| Compound | Space group | Case | Theory | Remark | Result | measured |
|---|---|---|---|---|---|---|
| YSc₂InN₄ | P4mm | (001)-plane biaxial strain: +2.25% | r2SCAN | - | E_strained − E_unstrained 12.77 meV per atom; avg. in-plane stress (+ = tension) 7.133 GPa | - |
| Li₂PbSe₃ | Imm2 | - | SevenNet-0 (machine-learned potential) | doubtful: it relaxed to a cell whose proportions differ from the given one's by over 8% | formation enthalpy -0.66 eV atom⁻¹ | - |
| BaSrZnAs₂ | Cmc2₁ | - | PET-OMat-S (machine-learned potential) | - | lowest optical phonon frequency at Γ (imaginary shown as negative) 55.78 cm⁻¹; isotropic average of the lattice thermal conductivity tensor at room temperature 1.124 W/(m·K); mean phonon thermal conductivity κph at room temperature, excluding phonon-isotope scattering 1.126 W/(m·K) | - |
| Ge₅Sn₃ | R3m | - | AM05 | - | DOS within ~0.2 eV of EF 0.068 states/eV per atom | - |
| BaPtZnIn | R3m | -0.75% [0001] uniaxial strain | PET-OMAD-S (machine-learned potential) | - | lowest optical phonon frequency at Γ (imaginary shown as negative) 59.44 cm⁻¹ | - |
| Hg2Zn4TeSSe4 | C2 | +2.4% shear strain between [100] and [010] | PBEsol | - | E_strained − E_unstrained 1.393 meV per atom; shear stress 0.753 GPa | - |
| Si₄Ge₂SnC | Cm | - | SCAN+rVV10 | doubtful: it includes the strain energy of another functional's geometry | formation enthalpy 0.42 eV atom⁻¹ | - |
| ZrTiAl₆ | P4/mmm | - | PBEsol | - | lowest optical phonon frequency at Γ (imaginary shown as negative) 157.9 cm⁻¹; phonon-limited in-plane resistivity ρab at room temperature 10.85 μΩ·cm; ρc (phonon-limited, 300 K) 11.26 μΩ·cm; EPC constant λ 0.359; electron mean free path λ (300 K) 9.409 nm | - |
| rock-salt SnP | Fm3̄m | - | HSE12s | - | cell volume per atom 21.0 Å^3/atom | - |
| In2Al4P3As3 | P3m1 | -1% biaxial strain in the (0001) plane | PBEsol | - | cell volume per atom 22.9 Å^3/atom | - |
| TiTaMnPt | F4̄3m | - | PBEsol | - | lowest optical phonon frequency at Γ (imaginary shown as negative) 107.1 cm⁻¹ | - |
| CaAl₂O₄ | P2₁/m | +2.4% [100] uniaxial strain, lateral dimensions fixed | B1WC | - | computed lowest direct band-gap energy E_dir 6.571 eV | - |
| CdHgZn2S4 | Cm | - | SevenNet-0 (machine-learned potential) | - | lowest optical phonon frequency at Γ (imaginary shown as negative) 35.96 cm⁻¹ | - |
| tetragonal MoB | - | - | vdW-DF3-opt1 | - | DOS within ~0.2 eV of EF 0.338 states/eV per atom | - |
| SnO₂ | Cc | - | MS-PBEl | - | cell volume per atom 23.1 Å^3/atom | SnO2 (P42/mnm): volume 11.91 Å³/atom (diffraction) |
| In₂Ga₂BN₅ | I4̄m2 | - | MACE-MPA-0 (machine-learned potential) | without LO-TO splitting | top zone-centre optical mode 874 cm⁻¹ | - |